DFT results

crystal, space group, system, method, volume per atom [Å³/atom], experiment
BaTi₂HfO₆, "R32, no. 155", -, GGA-PBEsol, 12.0, -
CdS, "P6₃mc, no. 186", external pressure of 3 GPa, Stillinger-Weber (force field), 23.7, CdS (F-43m) at ambient pressure: volume 24.81 Å³/atom (diffraction)
MnCl₂, "C2/m, no. 12", -, rev-vdW-DF2, 22.2, -
ordered PbSe₀.₅Te₀.₅, "R3̄m, no. 166", -, GGA-PBEsol, 30.7, -
β-Co, -, -, GGA-PBE, 11.0, volume 11.17 Å³/atom (diffraction)
Hg₆SSe₅, "P3m1, no. 156", -, GGA-PBE, 30.2, -
SiWO₅, "I4mm, no. 107", -, GGA-PBEsol, 14.8, -
CdCl₂, "Pnnm, no. 58", -, PW91, 26.0, CdCl2 (R-3m): volume 24.94 Å³/atom (diffraction)
HfMoN₂, "P6̄m2, no. 187", -, MACE-MPA-0 (machine-learned potential), 11.0, -
ordered Al₀.₅In₀.₅, "R3̄m, no. 166", -, GGA-PBE, 22.3, -
GeSi₂N₄, "Pm, no. 6", under uniaxial strain of +1.5% in the [100] direction, SevenNet-0+D3(BJ) (machine-learned potential), 11.1, -
Hf2TiVO8, Cm, -1% biaxial strain in the (100) plane, GGA-PBEsol, 12.8, -
Ca2TiSnO6, P4/mmm, -, SevenNet-l3i5+D3(BJ) (machine-learned potential), 12.4, -
TiO₂, "P3₂21, no. 154", -2.4% biaxial strain parallel to (112̄0), GGA-PBEsol, 18.6, "unstrained TiO2 (P42/mnm): volume 10.39 Å³/atom (300 K, diffraction)"
Pb₂HfNbO₆, "P4/mmm, no. 123", under uniaxial strain of +1% in the [001] direction, MACE-MPA-0 (machine-learned potential), 14.2, -
MoSTe, "R3m, no. 160", -, LDA, 20.1, -